DFT results

Q: What does DFT (PBE) give for Al4B3P7 in Cm (+1% biaxial strain in the (001) plane, other dimensions held) (remark: doubtful)?
A: The m$_e$* is 0.34 mₑ.

Q: What does r2SCAN meta-GGA give for Hf4CN3 in Pm-3m?
A: The crystallographic density D$_x$ is 13.61 g cm⁻³, the mean nearest-neighbour (NN) spacing is 2.271 Å, the a-axis length is 4.542 Å and the mean distance between the hafnium site and the 6 closest atoms is 2.271 Å.

Task: estimate the DFT (PBEsol) result for Cu in Fm-3m.
Answer: N(E) within ~0.2 eV of E$_F$ 0.296 states/eV per atom, average Fermi velocity 10.98 10⁵ m/s, G$_H$ 58.90 GPa, VRH Young's modulus 158.0 GPa, c$_{12}$ 145.9 GPa and c$_{44}$ 92.27 GPa
As measured, it has a shear modulus of 46 GPa (298 K, annealed), a Young's modulus of 124 GPa (fcc), a C12 of 122.1 GPa (single crystal, 298 K) and a C44 of 75.46 GPa (fcc, 300 K, resonant ultrasound spectroscopy).

Task: estimate the HSE03 result for BN in Fm-3m.
Answer: theoretical minimum direct band gap 6.996 eV
Experimentally, BN (hexagonal (layered), P63/mmc) has a smallest direct gap of 6.42 eV (film, 300 K, photocurrent excitation spectroscopy).

Task: estimate the DFT (PBEsol) result for rock-salt CdS in Fm-3m (started as Pmmn).
Answer: crystallographic density D$_x$ 6.076 g cm⁻³, mean nearest-neighbour (NN) spacing 2.703 Å, a-axis length 5.405 Å and shortest Cd nearest-neighbor distance 2.703 Å
When it is measured, a = 5.464 Å (powder). When CdS (hexagonal, P63mc) is measured, the density is 4.82 g/cm³ (298 K).

Q: What does SCAN give for tetragonal SrCaRu$_2$O$_6$ in No. 121 (remark: doubtful: it includes the strain energy of another functional's geometry)?
A: The formation energy is -2.05 eV atom⁻¹.

Q: What does DFT (PBE) give for tetragonal NbV$_2$Ge$_2$ in No. 127?
A: The a-axis length is 6.813 Å and the unit-cell edge length c is 3.270 Å.

Q: What does DFT (PBE) give for rhombohedral InGaSc$_2$N$_4$ in No. 160 (+3% (0001) biaxial strain)?
A: The out-of-plane strain ε$_⊥$ for the (0001) orientation is -1.957 %.

Q: What does MACE-MPA-0 (machine-learned potential) give for tetragonal Ba$_2$ZrTaO$_6$ in No. 123 ([100] axis strained uniaxially by -1%)?
A: The cell volume per atom is 14.7 Å³ per atom.

Task: estimate the DFT (PBEsol) result for trigonal MgZnO$_2$ in No. 156 (+2% (11$\bar{2}$0) biaxial strain).
Answer: a-axis length 3.300 Å, unit-cell edge length c 5.233 Å, crystallographic density D$_x$ 4.178 g cm⁻³, mean nearest-neighbour (NN) spacing 1.984 Å, minimum distance from O to its nearest neighbors 1.974 Å and distance from oxygen to the furthest atom in its first coordination sphere 2.005 Å

Task: estimate the GW (G0W0@PBE) result for trigonal HfO$_2$ in No. 164 (shear strain of +5.4% between the [11$\bar{2}$0] and [0001] directions).
Answer: theoretical band gap 6.31 eV
Experiment gives unstrained HfO2 (phase not stated) a band gap of 5.65 eV (300 K).

Q: What does r2SCAN+rVV10 give for hexagonal HfSeTe in No. 187 (remark: doubtful: it includes the strain energy of another functional's geometry)?
A: The formation energy is -1.06 eV atom⁻¹.